DFT results

Li2GeTeO6 (space group R3) / GLLB-SC / hole conductivity effective mass (directional harmonic mean): 2.305 mₑ
As4 La3 Pd3 (space group I4̄3d) / HSE03 / theoretical band gap E_g: 0.00 eV
M'-LuTaO₄ (space group P2/c), at p = 5 GPa / TPSS (remark: doubtful: it includes the strain energy of another functional's geometry) / enthalpy difference with respect to the P4̄m2 structure: -142.3 meV atom⁻¹
Al2 Nb1 O8 Ta1 (space group P2) / GGA-PBE / theoretical smallest direct gap: 3.501 eV
SbBN2 (space group Pmmn), at 3 GPa / LDA / theoretical band gap E_g: 0.00 eV
Ca2 F6 Sr1 (space group P3̄m1), (0001) in-plane biaxial strain of -1.2% / HSE06@PBE / theoretical band gap E_g: 9.31 eV
As2 Ca1 Cd2 (space group P3̄m1), (0001) in-plane biaxial strain of -1% / GGA-PBE / cell volume per atom: 24.5 Å³/atom; vs expt.: unstrained As2 Ca1 Cd2 (P-3m1): volume = 23.99 Å³/atom (diffraction)
Ba1 O4 Sn3, nanosheet, lattice parameters set to PbSn₃O₄ values / HSE / theoretical band gap E_g: 2.33 eV